Calculated properties

| formula | symmetry | case | measured | functional | remark | result |
|---|---|---|---|---|---|---|
| Rb2Ca7 | P-3m1 | - | - | r²SCAN+rVV10 | - | magnetization M 0.00 μB per atom |
| AlAsSe3 | #12 | - | - | r²SCAN+D4 | - | shear modulus of elasticity 10 GPa; Young modulus 26 GPa |
| Al13Ta2Hf2NaSi | #129 | - | - | r2SCAN meta-GGA | - | magnetization M 0.00 μB per atom |
| SnCdCu2Te3Se(010) surface | #8 | - | - | r2SCAN meta-GGA | - | r2SCAN molecular adsorption energy of H2 -0.07 eV |
| Ti5Os4 | P-3m1 | - | - | r2SCAN meta-GGA | - | shear modulus of elasticity 131 GPa; Young modulus 332 GPa |
| ZrMgY2O6 | #14 | - | - | r2SCAN meta-GGA | - | ρ 5.30 g/cm3; energy above the lowest-energy combination of other phases 51 meV/atom; E_coh per atom 6.89 eV atom⁻¹ |
| Ni2Co3O8 | C2/m | - | - | r2SCAN meta-GGA | - | ρ 5.85 g/cm3; energy above the lowest-energy combination of other phases 27 meV/atom; E_coh per atom 4.71 eV atom⁻¹; DOS at the Fermi level 0.19 per eV per atom |
| Sn9Mg7F48 | #148 | - | - | derived from HSE06, and from the study of self-trapping (r²SCAN, with the carrier's self-interaction removed), with any spin-orbit correction | - | computed Eg (incl. any SOC shift) − STH level depth 1.39 eV |
| Ir5Si4 | P-1 | (1-11) surface | - | r2SCAN meta-GGA | - | E_surf 1.80 J m-2 |
| ZrHf4N5 | #87 | - | - | r2SCAN meta-GGA | - | shear modulus of elasticity 162 GPa; Young modulus 407 GPa |
| Nd2Si2O7 | #92 | - | - | r2SCAN meta-GGA | 4f moments left out | magnetization M 0.00 μB per atom |
| Ti2Sn | P63/mmc | - | volume 17.81 Å³/atom (diffraction) | r2SCAN meta-GGA | - | volume per atom 18.2 Å³ per atom |
| Ni31Li2O32 | #164 | - | - | r²SCAN+U | - | ρ 6.60 g/cm3; energy above the lowest-energy combination of other phases 2 meV/atom |
| CoB2 | #62 | - | - | r2SCAN meta-GGA | - | ρ 5.48 g/cm3; energy above the lowest-energy combination of other phases 260 meV/atom; E_coh per atom 5.60 eV atom⁻¹; DOS at the Fermi level 0.39 per eV per atom |
| IrLa5As4 | #87 | neutral La monovacancy (V_{La}), La-rich | - | r²SCAN+rVV10 | - | formation energy E_f 6.44 eV |
| V2Ca4O9(02-1) surface | #2 | - | - | r²SCAN+U | - | E_surf 0.68 J m-2 |